Task: estimate the r²SCAN+D3(BJ) result for ScSbS₃ [P2₁/m, #11].
Answer: cell parameter a 6.798 angstrom, lattice constant b 3.742 angstrom, unit-cell parameter c 9.068 angstrom, ρ 3.784 g/cm³, average distance from each atom to its closest neighbor 2.545 angstrom and angle between the a and c axes of the conventional cell 90.51 deg

Q: What does r²SCAN+rVV10 give for monoclinic MnGeO₃ (remark: not the ground state)?
A: The largest on-site spin moment is 4.373 Bohr magnetons.
As measured, it has an ordered moment of 4.29 μB (for Mn, 4 K, neutron powder diffraction).

Task: estimate the r2SCAN result for a Hf dopant on a Sc site in intermetallic Mg₃Sc₃Rh₂ [P6̄2m, #189] (substitution level 1/9).
Answer: average DOS within approximately ±0.4 eV of the Fermi level 0.670 states/eV per atom

Task: estimate the r2SCAN result for intermetallic Cu₅Pt₃Ni₆ [Cm, #8].
Answer: magnetic moment 0.32 Bohr magnetons per atom

Task: estimate the r2SCAN result for the (101) surface plane of barium lanthanum oxide (BaLa₂O₂) [I4/mmm, #139] (d_slab = 12.2 Å).
Answer: average DOS within approximately ±0.2 eV of the Fermi level 0.926 states/eV per atom

Task: estimate the HSE06 result for the (100) surface of Mg2YIn3 [Cmmm] (9.0 Å film).
Answer: work function Φ 3.87 eV

Q: What does revTPSS give for a Ta dopant on a Hf site in hafnium zirconium oxide (HfZrO₄) [P4̄m2, #115] (12.5% Ta doping, +1.2% biaxial strain in the (001) plane)?
A: The total magnetic moment per cell is 0.926 Bohr magnetons and the largest on-site spin moment is 0.544 Bohr magnetons.

Task: estimate the rev-vdW-DF2 result for HfPt₃Se₅Te₃ [P3m1, #156].
Answer: average DOS within approximately ±0.4 eV of the Fermi level 0.307 states/eV per atom

Q: What does HSE06 give for Cd3S2Te [Cm]?
A: The cell parameter a is 15.99 angstrom, the lattice constant b is 4.326 angstrom and the unit-cell parameter c is 10.24 angstrom.

Q: What does r2SCAN give for the (101) surface plane of barium copper oxide (Ba₃Cu₂O₆) [I4/mmm, #139] (d_slab = 7.7 Å)?
A: The average DOS within approximately ±0.2 eV of the Fermi level is 0.614 states/eV per atom.

Task: estimate the r2SCAN result for a neutral vacant Sr site (8-fold site) in intermetallic Sr₂ZnIn₂ [C2/m, #12] (cell size N_atoms = 30).
Answer: average outward breathing displacement of the defect's nearest neighbours -0.030 angstrom and maximum host-atom displacement 0.277 angstrom

Q: What does BEEF-vdW give for Sr3In4Al2 [C2/m] (remark: doubtful: it includes the strain energy of another functional's geometry)?
A: The E_form is -0.32 eV/atom.

Task: estimate the r²SCAN+D3(BJ) result for YClBr2 [C2/m] (remark: doubtful).
Answer: me* 1.36 m_0

Task: estimate the HSE06 result for In₇As₅Sb₂ [Cm, #8].
Answer: computed energy of the lowest unoccupied state relative to the highest occupied state 0.000 eV

Q: What does HSE06 give for Ba3CaTe3Se [Amm2]?
A: The ρ is 4.843 g/cm³, the average distance from each atom to its closest neighbor is 3.297 angstrom, the cell parameter a is 4.820 angstrom, the lattice constant b is 13.50 angstrom, the unit-cell parameter c is 9.634 angstrom and the average nearest-neighbor distance around Se (CN = 6) is 3.333 angstrom.

Task: estimate the r2SCAN result for a neutral vacant Se site in lanthanum tin selenide (LaSnSe) [I4/mmm, #139] (cell size N_atoms = 30).
Answer: average DOS within approximately ±0.4 eV of the Fermi level 0.440 states/eV per atom